## TiO2-II in Pbcn, Pd substituting for Ti, 1 in 8
r2SCAN meta-GGA results
lattice constant a: 4.538 Å
lattice constant b: 5.517 Å
lattice constant c: 4.942 Å
mean distance from the doped site to its 6 nearest neighbours: 1.997 Å
change in volume per atom: 0.449 %

## tetragonal ordered Hf0.5Zr0.5O2 in P-4m2, Bi-for-Zr substitution, 1 in every 4 substituted
DFT (PBE) results
lattice constant a: 3.641 Å
lattice constant c: 5.318 Å
mean distance from the doped site to its 4 nearest neighbours: 2.223 Å
change in volume per atom: 3.182 %

## monoclinic CuO2Sn in Cm
rev-vdW-DF2 results
lattice constant a: 5.873 Å
lattice constant b: 4.193 Å
lattice constant c: 9.637 Å
density: 6.028 g/cm³
mean distance to the nearest neighbour: 1.966 Å
β of the conventional cell: 95.89 °

## Th2Cu, (101) film, about 9 Å thick
DFT (PBEsol) results
lattice constant a: 5.823 Å
lattice constant b: 5.823 Å
mean distance to the nearest neighbour: 2.873 Å
height between the outermost atoms: 7.109 Å

## Ba2SnO4 in Pbam, In substituting for Sn, 1 in 4
r2SCAN meta-GGA results
lattice constant a: 6.437 Å
lattice constant b: 10.56 Å
lattice constant c: 3.505 Å
mean distance from the doped site to its 6 nearest neighbours: 2.262 Å
change in volume per atom: 0.833 %

## trigonal ordered Sn0.5Ge0.5 in P3m1, Sc-for-Sn substitution (site 1 of 4), 25% Sc doping
r2SCAN meta-GGA results
lattice constant a: 4.272 Å
lattice constant c: 14.72 Å
mean distance from the doped site to its 4 nearest neighbours: 2.693 Å
change in volume per atom: 0.656 %

## tetragonal PbSe5Sn4 in I4/mmm
r2SCAN meta-GGA results
lattice constant a: 4.278 Å
lattice constant c: 30.26 Å

## trigonal CNTiW in P3m1, Ta-for-W substitution, 25% Ta doping
DFT (PBE) results
lattice constant a: 2.935 Å
lattice constant c: 5.605 Å
mean distance from the doped site to its 6 nearest neighbours: 2.205 Å
change in volume per atom: 1.149 %

## SiSSe in P3m1, Sb substituting for Si, 1 in 9
PBE+D3(BJ) results
lattice constant a: 3.418 Å
lattice constant c: 5.925 Å
mean distance from the doped site to its 6 nearest neighbours: 2.606 Å
change in volume per atom: 3.697 %

## HfSnS4 in P-3m1, Fe substituting for Hf, 1 in 4
r²SCAN+rVV10 results
lattice constant a: 3.604 Å
lattice constant c: 11.75 Å
mean distance from the doped site to its 6 nearest neighbours: 2.386 Å
change in volume per atom: -2.694 %

## rhombohedral Pb5Sb in R32
DFT (PBEsol) results
lattice constant a: 5.972 Å
lattice constant c: 17.10 Å
density: 10.92 g/cm³
mean distance to the nearest neighbour: 3.438 Å
shortest distance between two atoms: 3.428 Å

## orthorhombic BCr, O-for-B substitution, 1 in every 12 substituted
DFT (PBEsol) results
lattice constant a: 2.879 Å
lattice constant b: 7.955 Å
lattice constant c: 2.880 Å
mean distance from the doped site to its 2 nearest neighbours: 1.871 Å
change in volume per atom: 1.296 %

## orthorhombic BiZn in Pbca
DFT (PBEsol) results
lattice constant a: 6.378 Å
lattice constant b: 7.946 Å
lattice constant c: 8.294 Å
density: 8.670 g/cm³
mean distance to the nearest neighbour: 2.686 Å
shortest distance between two atoms: 2.642 Å

## tetragonal ordered Sc0.6In0.2Al0.2N in I4mm
DFT (PBEsol) results
lattice constant a: 3.150 Å
lattice constant c: 22.23 Å
density: 5.220 g/cm³
mean distance to the nearest neighbour: 2.130 Å
shortest distance between two atoms: 2.021 Å

## matlockite (ClFPb)
DFT (PBEsol) results
lattice constant a: 4.065 Å
lattice constant c: 7.185 Å
density: 7.318 g/cm³
mean distance to the nearest neighbour: 2.701 Å
shortest distance between two atoms: 2.522 Å
measured: a = 4.1, c = 7.22 Å (matlockite, single crystal, X-ray rotation and Laue), density 7.13 g/cm³ (matlockite, calculated from X-ray cell)

## tetragonal ordered In0.5Al0.5P in P-4m2, Sn-for-In substitution, 10% Sn doping
DFT (PBEsol) results
lattice constant a: 3.998 Å
lattice constant c: 5.692 Å
mean distance from the doped site to its 4 nearest neighbours: 2.537 Å
change in volume per atom: 0.039 %

## tetragonal BiIn in P4/nmm, Sn-for-Bi substitution, +0.5% equibiaxial strain parallel to (001), Sn doping level 6.25%
DFT (PBE) results
lattice constant a: 4.995 Å
lattice constant c: 4.964 Å
mean distance from the doped site to its 4 nearest neighbours: 3.202 Å
change in volume per atom: -0.702 %

## Ga3AlP4 in P1
r2SCAN meta-GGA results
lattice constant a: 3.859 Å
lattice constant b: 6.683 Å
lattice constant c: 6.683 Å

## tetragonal CuO4Sn3 in P4mm, Ga-for-Cu substitution, 1 in every 4 substituted
rVV10 results
lattice constant a: 3.894 Å
lattice constant c: 9.364 Å
mean distance from the doped site to its 4 nearest neighbours: 1.953 Å
change in volume per atom: 3.069 %

## orthorhombic Cs2O3Pb in Cmcm
DFT (PBEsol) results
lattice constant a: 11.27 Å
lattice constant b: 7.758 Å
lattice constant c: 6.075 Å

## tetragonal PbPd6Zn in P4/mmm, Al-for-Pb substitution, 1 in every 4 substituted
r2SCAN meta-GGA results
lattice constant a: 5.615 Å
lattice constant c: 3.935 Å
mean distance from the doped site to its 12 nearest neighbours: 2.745 Å
change in volume per atom: -1.934 %

## cubic BiNa3 in Fm-3m
DFT (PBEsol) results
lattice constant a: 7.602 Å
density: 4.203 g/cm³
mean distance to the nearest neighbour: 3.292 Å
shortest distance between two atoms: 3.292 Å
measured: BiNa3 (P63/mmc): density 3.7 g/cm³ (X-ray density)

## vacancy-ordered double perovskite Cl6Cs2W
r2SCAN meta-GGA results
lattice constant a: 10.29 Å
density: 4.044 g/cm³
mean distance to the nearest neighbour: 2.660 Å
shortest distance between two atoms: 2.380 Å
measured: a = 10.326 Å (synchrotron powder X-ray diffraction)

## monoclinic ordered Al1.5Ga0.5O3 in Cm, Zn-for-Al substitution (site 1 of 3), 1 in every 9 substituted
DFT (PBEsol) results
lattice constant a: 12.05 Å
lattice constant b: 2.981 Å
lattice constant c: 5.690 Å
mean distance from the doped site to its 6 nearest neighbours: 2.076 Å
change in volume per atom: 1.891 %